Calculated properties

KSbS$_{2}$ [C2/c], (001) slab, 8.8 Å film / r2SCAN meta-GGA / surface formation energy 0.2 J/m^2
ordered Al$_{0.75}$Ga$_{0.25}$N [P-43m] / DFT-LDA (remark: doubtful: it includes the strain energy of another functional's geometry) / enthalpy of mixing ΔH$_{mix}$ from the F-43m end members GaN and AlN -2.776 meV/atom
Zr2RuFeSe2 [R3m], (11-20) surface, 6.3 Å film / DFT (PBE) (remark: doubtful) / surface formation energy 1.2 J/m^2
wurtzite AlN [P6$_{3}$mc], carbon atom occupying a nitrogen lattice site (CN), 1 in 18 / HSE06@PBE (remark: doubtful) / M$_{tot}$ per cell 1 Bohr magnetons
Ga8Te2Se3S3 [P3m1] / PBE+D3(BJ) / cell volume per atom 25 Å3/atom
CdGeCl$_{6}$ [R3], nanosheet, 1 layer / PBE+D3(BJ) / formation energy -0.9 eV per atom
MnP-type PtSi, neutral silicon interstitial (Si$_{i}$), 32-atom cell, Si-rich / PET-OMAD-S (machine-learned potential) / formation enthalpy 4.2 eV
ordered ZnS$_{0.5}$Te$_{0.5}$ [P3m1] / Stillinger-Weber (force field) / elastic modulus C$_{44}$ 28.08 GPa
Al$_{2}$B$_{3}$N$_{2}$P$_{3}$ [Cm] / DFT-LDA / average DOS within approximately ±0.4 eV of the Fermi level 0.121 states/eV per atom
BiSbSe$_{2}$Te [R3m], nanosheet, 3 layers / r2SCAN+D3(BJ) / theoretical direct band gap 0.687 eV [experimental value: bulk BiSbSe2Te (alloy, R-3m): band gap = 0.26 eV (5 K, onset of infrared transmittance)]
AlB2-type CrB$_{2}$ / DFT (PBEsol) / net spin moment 0.2 μ_B/atom
SrPbHfTiO$_{6}$ [I-4] / MACE-MPA-0 (machine-learned potential) / max. Γ phonon freq. (computed cell) 770.8 1/cm
Ge$_{3}$Si$_{2}$C [P3m1], neutral oxygen interstitial (O$_{i}$), 24-atom cell, from the pure elements / optB88-vdW (remark: doubtful: it includes the strain energy of another functional's geometry) / formation enthalpy -3.2 eV
CuTeBr [Fddd], nanosheet, 1 layer / PBE+D3(BJ) / nearest-neighbor distance averaged over all atoms 2.507 angstrom / thickness excluding van der Waals radii 3.232 angstrom / cell parameter a 5.163 angstrom / lattice constant b 21.74 angstrom
Mg$_{3}$ZnSi$_{4}$N$_{8}$ [P1] / B3LYP (remark: doubtful: it includes the strain energy of another functional's geometry) / enthalpy of mixing ΔH$_{mix}$ from the Pna21 end members ZnSiN$_{2}$ and MgSiN$_{2}$ -2.854 meV/atom
W₂Ta₂SeSTe₆ [Pm, No. 6] / DFT (PBEsol) / theoretical bandgap energy 0.0 eV